Simulation summary

When CrTa2O6 (P21/c) is measured, the volume is 11.64 Å³/atom (diffraction). At the r2SCAN+U level, CrTa2O6 [P21/c] shows a cell volume per atom of 11.6 Å³ per atom.